Computed values

HSE06+D3(BJ) predicts that Ca2SCl2 (R-3m) has a calculated widest gap in the density of states around EF of 4.877 eV and a calculated E_LUMO − E_HOMO of 4.877 eV. HSE06 hybrid DFT predicts that Zr6GeBi2 (P-62m) has a density of states within about 0.2 eV of the Fermi energy of 0.291 states/eV per atom. GGA-PBEsol gives Ga substituting for Fe in LiLa2FeO6 (R-3) (1 in 4) (remark: not the ground state; doubtful) a ΔE_sub of 2.15 eV. PET-OMAD-S (machine-learned potential) gives SrZn2GeSi (I4mm) a formation enthalpy of -0.38 eV/atom. r2SCAN+SOC gives P substituting for Se in CoSe (R3m) (1 in 15) a density of states within about 0.4 eV of the Fermi energy of 0.677 states/eV per atom. MEAM (force field) predicts that Mn3Co (I4/mmm) (remark: without LO-TO splitting) has a highest optical phonon frequency at Γ of 218 cm-1. HISS predicts that LiZnCl3 (Cmc2_1) has a calculated widest gap in the density of states around EF of 6.620 eV and a calculated E_LUMO − E_HOMO of 6.620 eV. r2SCAN+SOC predicts that a neutral Pt antisite on the La site (next to 7 Pt) in La4Pt3Au (Pmm2) (32-atom cell, from the pure elements) (remark: doubtful: it includes the strain energy of another functional's geometry) has a ΔEf of 2.38 eV. r2SCAN meta-GGA gives CuSiF6 (P-1) (remark: doubtful) a calculated widest gap in the density of states around EF of 4.276 eV. PBEsol+DMFT predicts that Cr3Si-type Nb3Al has a max. long-lived d moment (PM state) of 0.176 Bohr magnetons and a largest unscreened (instantaneous) d-shell local moment of 1.744 Bohr magnetons. MS-B86bl predicts that the TaNbC (11-20) surface (P3m1) (6.2 Å film) has a density of states within about 0.2 eV of the Fermi energy of 0.879 states/eV per atom. GGA-PBEsol predicts that Ge substituting for In (site 3 of 3) in Cu4In3AlSe8 (P1) (1 in 6) (remark: doubtful) has a ΔE_sub of 1.18 eV. GGA-PBEsol gives a neutral vacancy on the Cu sublattice in PdCu3 (P6_3/mmc) (24-atom cell, Pd-rich) a ΔEf of 1.23 eV. GGA-PBEsol gives Al5Ga3Ge4O20 (P1) a calculated VBM–CBM gap of 3.22 eV. GGA-PBEsol predicts that LiCdInTe2Se (P1) has a GH of 12.28 GPa, an aggregate Young's modulus Y (VRH) of 32.46 GPa, an alloy formation enthalpy from the Cm parent compounds LiCdInSe3 and LiCdInTe3 of -9.302 meV/atom, a ν_VRH of 0.321, a polycrystalline P-wave velocity of 3.010 km s⁻¹ and a speed of sound (shear waves, polycrystal) of 1.544 km s⁻¹. r2SCAN meta-GGA gives a neutral Ga antisite on the P site (next to 4 In) in In3Ga2P2Sb3 (Cm) (30-atom cell, from the pure elements) a ΔEf of 1.86 eV. r2SCAN meta-GGA predicts that Zn3SSeTe (Imm2) has a cell parameter a of 4.061 Å, a b lattice parameter of 4.062 Å, a lattice parameter c of 17.05 Å, a density ρ of 5.134 g/cc, a mean NN distance of 2.445 Å and a minimum distance between any two atoms of 2.381 Å. PBEsol+D3 gives the K2PbSeTe (010) surface (P2_1/m) (6.8 Å film) (remark: doubtful: it includes the strain energy of another functional's geometry) a surface energy of 0.35 J m-2. mBEEF gives the Sc2Au3In (10-10) surface (P-3m1) (4.1 Å film) a work function Φ of 3.87 eV. HSE06 hybrid DFT predicts that CaLa2CBi (P4/mmm) has a C33 of 111.9 GPa, a C44 of 42.38 GPa and a ν_VRH of 0.211. r2SCAN meta-GGA gives the (001) surface of Ti2Sn (I4/mmm) (18.0 Å film) a density of states within about 0.2 eV of the Fermi energy of 1.392 states/eV per atom. GGA-PBEsol gives RuCuAl4 (P4/mmm) (remark: without LO-TO splitting) a highest optical phonon frequency at Γ of 316 cm-1. r2SCAN meta-GGA gives Mg4ZnSSe4 (P1) a cell parameter a of 5.829 Å, a b lattice parameter of 7.119 Å, a lattice parameter c of 7.140 Å, a density ρ of 3.429 g/cc, a mean NN distance of 2.463 Å and an average bond length from Se to its 4 closest atoms of 2.546 Å. WC predicts that the (110) surface of FeSi2 (Fm-3m) (5.7 Å film) has a work function Φ of 4.83 eV. When FeSi2 (Cmce) is measured, the work function is 4.7 eV (film, ultraviolet photoelectron spectroscopy). PET-OMAD-S (machine-learned potential) predicts that Y3Rh2AgIn3 (P-62m) has a formation enthalpy of -0.67 eV/atom. r2SCAN meta-GGA predicts that a neutral vacancy on the Sr sublattice in SrCo3B2 (P6/mmm) (36-atom cell) has a mean outward relaxation of the nearest neighbours around the defect of -0.048 Å and a maximum atomic displacement in the host lattice of 0.664 Å. B1WC gives Pb3Mg2Se2Te3 (Immm) a calculated VBM–CBM gap of 1.55 eV. PET-MAD-S 1.6 (machine-learned potential) gives Al3BAs2P2 (Cm) a polycrystalline P-wave velocity of 6.990 km s⁻¹, a speed of sound (shear waves, polycrystal) of 4.154 km s⁻¹ and a Debye temperature ΘD from the average sound velocity of 510.3 K. MACE-MPA-0 (machine-learned potential) gives a neutral vacancy on the Ba sublattice (14-fold site) in Ba3In5 (P6_3/mmc) (32-atom cell, Ba-rich) a ΔEf of 1.83 eV. HSE06 hybrid DFT gives ordered Zr0.5Ti0.5As (R3m) a density of states within about 0.4 eV of the Fermi energy of 0.240 states/eV per atom. r2SCAN meta-GGA predicts that Ni substituting for Al in MgLa3Al2 (P4/mmm) (1 in 8) has a density of states within about 0.4 eV of the Fermi energy of 0.724 states/eV per atom. r2SCAN meta-GGA predicts that the (010) surface of LuO2 (C2/m) (7.1 Å film) has a surface energy of 1.60 J m-2.